First-principles data

Measurements on Ti (P63/mmc) find a band gap of 0 eV (a metal, no gap). At the HSE06 level, Ti (space group Cccm) shows a calculated bandgap energy of 0.00 eV. At the r2SCAN level, Ca2Pd6Ga (space group C2/m) (-2% uniaxial strain along [100]) shows a longest Pd–X distance (X = first-shell neighbor) of 3.184 angstrom and an average transverse strain of 0.692 %. According to rev-vdW-DF2, C2HgN2Te2 (space group C2/m) has a softest optical mode frequency at q = 0 (negative if unstable) of -35.01 1/cm. At the PET-OMat-S (machine-learned potential) level, Li7Cu (space group Pmmm) (remark: doubtful: it relaxed to a cell whose proportions differ from the given one's by over 8%; without LO-TO splitting) shows a maximum zone-center phonon frequency (no LO-TO splitting) of 381 1/cm. According to PBEsol, Y4PtNi3 (space group I4/mmm, tetragonal) has an electronic DOS in a window of about ±0.4 eV centered on the Fermi energy of 0.663 states/eV per atom. According to HSE06, Co2InAg3Ru4 (space group Amm2, orthorhombic) has an electronic DOS in a window of about ±0.2 eV centered on the Fermi energy of 0.404 states/eV per atom, a spin polarization ratio near the Fermi energy of -17.57 % and a largest local spin magnetic moment μ_spin of 2.300 Bohr magnetons. At the HSE06 level, Cs2Sb2TeSe3 (space group P1, triclinic) shows a V/N of 44.2 Å³/atom. At the r2SCAN level, SiAs2O7 (space group P63/m, hexagonal) shows a me* of 0.54 mₑ. At the PBEsol+DMFT level, V2GaS4 (space group I41/amd) shows a highest long-lived on-site d-electron moment in the paramagnetic (PM) phase of 2.367 Bohr magnetons and a highest instantaneous on-site magnetic moment of the d electrons of 2.678 Bohr magnetons. At the PET-MAD-S 1.6 (machine-learned potential) level, La4Zn3 (space group R-3, rhombohedral) shows a V/N of 27.1 Å³/atom. According to r2SCAN, In2AlPAs2 (space group Pm) (-1% uniaxial strain along [001]) has a mh* (harmonic average over directions) of 0.163 mₑ, a total energy per atom referenced to zero strain of 0.939 meV per atom and a σ_uniaxial (tensile > 0) of -1.158 GPa. At the vdW-DF3-opt1 level, Ta3Sb4 (space group I4/mmm) shows an electronic DOS in a window of about ±0.2 eV centered on the Fermi energy of 0.460 states/eV per atom. According to PBEsol, AuAg3 (space group Pmm2, orthorhombic) has a compression modulus of 131 GPa. At the MS-PBEl level, ScSb (space group Pm-3m) (remark: doubtful) shows a ⟨vF⟩ of 3.252 10⁵ m/s. According to LDA, a 2D form of As2Sb2STe5 has a VBM depth below vacuum of 4.71 eV. At the MACE-MPA-0 (machine-learned potential) level, Ga2BN3 (space group Imm2, orthorhombic) (at 5 GPa) shows a softest optical mode frequency at q = 0 (negative if unstable) of 156.4 1/cm. At the HSE06 level, Pb6Cd4Se4TeS5 (space group Pm, monoclinic) shows a calculated bandgap energy of 0.85 eV. At the PBEsol level, Fe3Si4 (space group C2/m, monoclinic) (spins ferromagnetic) shows a net spin moment of 0.13 Bohr magnetons per atom. At the TASK level, Rb2VBr2I4 (space group I4/mmm, tetragonal) shows a net spin moment of 0.11 Bohr magnetons per atom. According to WC, Si2CN4 (space group Aea2) (+1% uniaxial strain along [010], other dimensions held) has a calculated lowest direct bandgap of 4.282 eV. According to PBEsol+DMFT, RhNi7 (space group Fm-3m) (-0.8% biaxial strain in the (001) plane) has a highest long-lived on-site d-electron moment in the paramagnetic (PM) phase of 0.407 Bohr magnetons, a highest instantaneous on-site magnetic moment of the d electrons of 1.226 Bohr magnetons and a ratio of the quasiparticle effective mass to the band mass of 2.095. When C20H20F6O4PS12 (P-1) is measured, a = 5.781, b = 9.22, c = 15.784 Å (single crystal, 293 K, single-crystal X-ray diffraction, on the paper's own axes). At the r2SCAN+D3(BJ) level, C20H20F6O4PS12 (space group P-1, triclinic) (at 1 GPa) (remark: doubtful: two programs disagree under rVV10) shows a lattice parameter c of 15.82 angstrom. When unstrained MgTe (β, wurtzite, P63mc) is measured, the band gap is 3.49 eV (direct). At the HSE06 level, wurtzite MgTe (space group P63mc) (+3.6% shear strain between [1-100] and [11-20]) shows a calculated lowest direct bandgap of 3.228 eV, a mh* (harmonic average over directions) of 0.551 mₑ, a total energy per atom referenced to zero strain of 1.753 meV per atom and a σ_shear of 0.464 GPa. At the PBEsol level, Gd3O (space group P6322) shows an E_f of -1.44 eV atom⁻¹.